In₄TeSe₂S (P3m1, trigonal)
functional: MACE-MPA-0+D3(BJ) (machine-learned potential)
lowest optical phonon at the zone centre (negative if imaginary): 13.68 cm⁻¹

VTiC₂ (R3̄m, rhombohedral)
functional: PET-OMAD-S (machine-learned potential)
volume: 9.2 Å³/atom

Tl2Ba2CuO6 (I4/mmm), +1.5% biaxial strain in the (100) plane
functional: SCAN
remark: doubtful
density of states within about 0.4 eV of the Fermi level: 0.111 states/eV per atom

ZnMg₃O₄ (P4/mmm, tetragonal), [001] axis strained uniaxially by -4.5%
functional: DFT (r2SCAN)
computed smallest direct gap: 4.900 eV

K₃Cl₂Br (I4/mmm, tetragonal), [110] axis strained uniaxially by +2%
functional: PET-OMAD-S (machine-learned potential)
remark: without LO-TO splitting
highest zone-center phonon frequency: 144 cm-1

magnesium silicon nitride (P3m1, trigonal)
functional: GW (G₀W₀@LDA)
computed smallest direct gap: 2.881 eV
lab value: MgSiN2 (Pna21): smallest direct gap = 6.35 eV (film, optical transmittance)

CsCl-type RuTi
functional: vdW-DF-cx
volume: 14.2 Å³/atom
lab value: volume = 14.47 Å³/atom (diffraction)

SnSiC2 (P3m1), P3m1 order with 38% unlike pairs
functional: PET-OMat-S (machine-learned potential)
bulk modulus: 157 GPa